Q: What does r²SCAN+rVV10 give for Sm2MgN4S in P4/nmm?
A: The crystallographic density D$_{x}$ is 5.02 g cm⁻³.

Task: estimate the r²SCAN+U result for YNiMn$_{2}$O$_{6}$ in Pc, No. 7.
Answer: formation energy per atom -2.27 eV per atom

Task: estimate the HSE06 result for Al$_{3}$V(OH)$_{12}$ in R$\bar{3}$, No. 148.
Answer: calculated band gap 3.61 eV

Q: What does a learned potential, which relaxed it where DFT didn't give for strontium cyanate in C2, No. 5?
A: The volume from machine-learning force field relaxation without DFT refinement is 11.66 Å³/atom, the ΔE$_{f}$ (MLIP-only relaxation) is -1.276 eV per atom and the ML-potential energy above competing phases at the potential's own optimised structure is 127 meV per atom.

Task: estimate the r2SCAN result for ScGa3 in P63/mmc.
Answer: crystallographic density D$_{x}$ 6.16 g cm⁻³, energy above the lowest-energy combination of other phases 48 meV per atom, cohesive energy per atom 3.60 eV per atom and Fermi-level density of states 0.31 per eV per atom

Task: estimate the the free ion's multiplets result for ytterbium oxide in Pmma, No. 51.
Answer: theoretical free-ion effective moment per f ion at 300 K 4.5 μB

Q: What does r²SCAN+rVV10 give for ordered CuTe$_{0.5}$Se$_{1.5}$ in P6$_{3}$cm, No. 185?
A: The net magnetization is 0.00 μB/atom.

Task: estimate the r²SCAN+rVV10 result for Tl6HgO4 in P-3m1.
Answer: crystallographic density D$_{x}$ 10.05 g cm⁻³, energy above the lowest-energy combination of other phases 32 meV per atom and cohesive energy per atom 3.03 eV per atom

Task: estimate the HSE06 result for LiYSe$_{2}$ in R$\bar{3}$m, No. 166.
Answer: net magnetization 0.00 μB/atom

Q: What does r2SCAN give for BaEuSi$_{4}$ in I$\bar{4}$m2, No. 119?
A: The calculated band gap is 0.00 eV.

Q: What does PBE give for Li8Al in P-3m1?
A: The crystallographic density D$_{x}$ is 0.83 g cm⁻³, the cohesive energy per atom is 1.86 eV per atom and the Fermi-level density of states is 0.45 per eV per atom.

Task: estimate the HSE06 result for CaY2HfO6 in Cm.
Answer: calculated band gap 5.36 eV

Q: What does r2SCAN give for CeIr4Al4 in P4/nmm (remark: the magnetic order is undecided)?
A: The net magnetization is 0.09 μB/atom.

Q: What does a learned potential, on a structure that the potential relaxed and DFT didn't give for SrY$_{2}$TiO$_{6}$ in Cmc2$_{1}$, No. 36?
A: The volume of the MLFF-optimized structure without DFT optimization is 14.40 Å³/atom, the formation energy from a machine-learning potential on its own relaxed structure without DFT relaxation is -3.614 eV per atom and the MLIP energy above competing phases (MLIP-relaxed structure, no DFT relaxation) is 117 meV per atom.

Q: What does r²SCAN+rVV10 give for CsRb$_{2}$Bi in P6$_{3}$mc, No. 186?
A: The mean atomic volume is 52.4 Å³/atom.

Task: estimate the r2SCAN result for Na$_{2}$PtSe$_{2}$ in Cmc2$_{1}$, No. 36.
Answer: crystallographic density D$_{x}$ 5.88 g cm⁻³, energy above the lowest-energy combination of other phases -34 meV per atom and cohesive energy per atom 3.55 eV per atom

Q: What does HSE06 give for Ca2TiGeO6 in I4/m?
A: The formation energy per atom is -2.79 eV per atom.

Q: What does r2SCAN give for MgZnC in F$\bar{4}$3m, No. 216?
A: The crystallographic density D$_{x}$ is 4.67 g cm⁻³, the energy above the lowest-energy combination of other phases is 377 meV per atom and the cohesive energy per atom is 3.30 eV per atom.

Task: estimate the PBE result for Ni$_{7}$Pt$_{2}$Al$_{7}$ in R$\bar{3}$m, No. 166.
Answer: mean atomic volume 12.7 Å³/atom

Experiment gives Mn3TeO6 (R-3) a volume of 12.11 Å³/atom (293 K, diffraction).
Task: estimate the r²SCAN+U result for manganese orthotellurate in R$\bar{3}$, No. 148.
Answer: mean atomic volume 12.2 Å³/atom

Task: estimate the r2SCAN result for Hf3ZrO8 in P1.
Answer: calculated smallest direct gap 4.90 eV

Q: What does r2SCAN give for ThNi$_{4}$Hg in F$\bar{4}$3m, No. 216?
A: The formation energy per atom is -0.32 eV per atom.

Q: What does HSE06 give for anti-Ruddlesden–Popper Ca$_{4}$As$_{2}$O in I4/mmm, No. 139?
A: The calculated band gap is 1.93 eV.

Task: estimate the G0W0 from HSE06 result for MgSe$_{2}$ in Pnnm, No. 58.
Answer: lowest direct HSE06+G0W0 bandgap 2.92 eV and excess of the smallest direct quasiparticle bandgap over the fundamental one in one-shot GW from HSE06 0.14 eV

Q: What does r²SCAN+rVV10 give for Rb$_{3}$ScCl$_{6}$ in Fm$\bar{3}$m, No. 225?
A: The formation energy per atom is -2.38 eV per atom.

Task: estimate the r²SCAN+U result for Fe7V3O16 in Cm.
Answer: crystallographic density D$_{x}$ 4.76 g cm⁻³ and energy above the lowest-energy combination of other phases 68 meV per atom

Task: estimate the r2SCAN result for BaGa2 in Imma.
Answer: crystallographic density D$_{x}$ 5.93 g cm⁻³, cohesive energy per atom 3.11 eV per atom and Fermi-level density of states 0.15 per eV per atom

Q: What does r2SCAN give for MgPdCuAu in P4/nmm, No. 129?
A: The mean atomic volume is 15.1 Å³/atom.

Q: What does r2SCAN give for Sc$_{2}$OsAl$_{3}$ in P6$_{3}$/mmc, No. 194 (spin polarisation off)?
A: The crystallographic density D$_{x}$ is 5.84 g cm⁻³, the cohesive energy per atom is 5.17 eV per atom and the Fermi-level density of states is 0.68 per eV per atom.

Task: estimate the r²SCAN+rVV10 result for BaIn$_{2}$SiS$_{6}$ in Cc, No. 9.
Answer: mean atomic volume 25.0 Å³/atom

Task: estimate the a study of an altermagnet's splitting in HSE06 (with r²SCAN's k-mesh correction) result for sodium manganese dioxide in C2/c, No. 15 (remark: from a coarse k-mesh).
Answer: HSE06 mean altermagnetic band splitting 0.141 eV

Q: What does r²SCANh give for Mg$_{4}$TiSiO$_{8}$ in P2$_{1}$/m, No. 11?
A: The net magnetization is 0.00 μB/atom.